Crystal  Symmetry  Case  experiment  Theory  Remark  Result
Bi2Ge3O9  P63/m  -  -  optB86b-vdW  -  computed largest energy gap near the Fermi level 3.186 eV; computed gap between the highest occupied and lowest unoccupied levels 3.186 eV
HgMg2S6Zn3  Cm  zinc-site gallium (site 3 of 3), sublattice concentration 1/9  -  HSE06  -  computed largest energy gap near the Fermi level 2.539 eV; computed gap between the highest occupied and lowest unoccupied levels 0.000 eV
InSb5Se4Te5  -  neutral In-on-Te antisite (site 3 of 5) in a sheet, 30-atom cell  -  HSE06  -  computed largest energy gap near the Fermi level 0.332 eV; computed gap between the highest occupied and lowest unoccupied levels 0.000 eV
La2O9Sc2Y2  Cm  -  -  HSE06  -  computed largest energy gap near the Fermi level 5.349 eV; computed gap between the highest occupied and lowest unoccupied levels 5.349 eV
AlGa5P6  P-4m2  gallium-site magnesium (site 3 of 3), sublattice concentration 1/20  -  HSE06  -  computed largest energy gap near the Fermi level 2.099 eV; computed gap between the highest occupied and lowest unoccupied levels 0.000 eV
Ca4IrO6  R-3c  oxygen-site silicon, sublattice concentration 1/24  -  HSE06  -  computed largest energy gap near the Fermi level 1.202 eV; computed gap between the highest occupied and lowest unoccupied levels 0.505 eV; net spin magnetic moment per cell 2 Bohr magnetons; largest on-site spin moment 0.543 Bohr magnetons
Mg5P8  C2/m  -  -  r2SCAN  -  computed largest energy gap near the Fermi level 0.851 eV; computed gap between the highest occupied and lowest unoccupied levels 0.851 eV
Br2ClInSr  P21/m  neutral chlorine vacancy, 30-atom supercell  -  HISS  doubtful: a label or description may not fit the structure that was computed  computed largest energy gap near the Fermi level 2.005 eV; computed gap between the highest occupied and lowest unoccupied levels 1.007 eV; largest on-site spin moment 0.162 Bohr magnetons
GaN6Sc5  C2/m  neutral scandium vacancy (site 3 of 3), 36-atom supercell  -  PBEsol  -  computed largest energy gap near the Fermi level 0.719 eV; computed gap between the highest occupied and lowest unoccupied levels 0.000 eV
LiCuIn2S4  I-4  neutral In-on-Cu antisite, 40-atom cell  -  MS1  doubtful  computed largest energy gap near the Fermi level 0.669 eV
In3Ga5P8  Amm2  Si substituting for P (site 1 of 5), 1 in 16  -  LDA  -  computed largest energy gap near the Fermi level 0.552 eV; computed gap between the highest occupied and lowest unoccupied levels 0.000 eV
Al7As5Sb2  R3m  -  -  vdW-DF2  -  computed largest energy gap near the Fermi level 0.579 eV; computed gap between the highest occupied and lowest unoccupied levels 0.579 eV
In3Ga4P6As  Imm2  -  -  HSE06  -  computed largest energy gap near the Fermi level 1.621 eV; computed gap between the highest occupied and lowest unoccupied levels 1.621 eV
lisiguangite (BiCuPtS3)  -  sulfur-site chlorine (next to 1 Cu and 2 Pt), sublattice concentration 1/24  -  PBEsol  -  computed largest energy gap near the Fermi level 0.398 eV; computed gap between the highest occupied and lowest unoccupied levels 0.000 eV
BBa2BrO3  P-3m1  boron-site germanium, sublattice concentration 1/6  -  evGW@r²SCAN  doubtful  computed largest energy gap near the Fermi level 3.232 eV
CdCl3Fr  Pm-3m  cadmium-site indium, sublattice concentration 1/8  -  HSE06  -  computed largest energy gap near the Fermi level 2.463 eV; computed gap between the highest occupied and lowest unoccupied levels 0.000 eV
MgSe3Zn2  I-4m2  magnesium-site copper, x_Cu = 11.1%  -  HSE06  -  computed largest energy gap near the Fermi level 1.790 eV; net spin magnetic moment per cell 1 Bohr magnetons; largest on-site spin moment 0.407 Bohr magnetons
TaN  I41md  neutral Ta vacancy, 36-atom cell  undoped TaN (ε, hexagonal B35): band gap = 0 eV (a metal, no gap)  HSE06  -  computed largest energy gap near the Fermi level 0.311 eV; computed gap between the highest occupied and lowest unoccupied levels 0.000 eV
α-lead monoxide  P4/nmm  lead-site ruthenium, sublattice concentration 1/16  undoped PbO (litharge (α, tetragonal), P4/nmm): band gap = 1.9 eV  HISS  doubtful  computed largest energy gap near the Fermi level 1.488 eV
lutetium oxide bromide  -  bromine-site tellurium in a sheet, x_Te = 12.5%  -  optPBE-vdW  doubtful: the moment doesn't fit the electron count, so bands are partly filled on this k-mesh  computed largest energy gap near the Fermi level 2.051 eV; computed gap between the highest occupied and lowest unoccupied levels 0.000 eV
Ba2LaO6Ru  R-3  -  Ba2LaO6Ru (P-1): ordered moment = 1.96 μB (powder, for Ru, neutron diffraction)  ωB97X  not the ground state  computed largest energy gap near the Fermi level 7.410 eV; computed gap between the highest occupied and lowest unoccupied levels 7.410 eV; largest on-site spin moment 2.274 Bohr magnetons
ferroelectric LN  -  niobium-site rhenium, sublattice concentration 1/8  LiNbO3 (R3c): optical gap = 3.72 eV (single crystal, undoped)  PBEsol  -  computed largest energy gap near the Fermi level 2.066 eV; computed gap between the highest occupied and lowest unoccupied levels 0.000 eV
cadmium(II) iodide  -  cadmium-site zinc in a sheet, sublattice concentration 1/16  -  optPBE-vdW  -  computed largest energy gap near the Fermi level 2.408 eV; computed gap between the highest occupied and lowest unoccupied levels 2.408 eV
CdSTe2Zn2  C222  -  -  PBE0-1/3  -  computed largest energy gap near the Fermi level 1.794 eV; computed gap between the highest occupied and lowest unoccupied levels 1.794 eV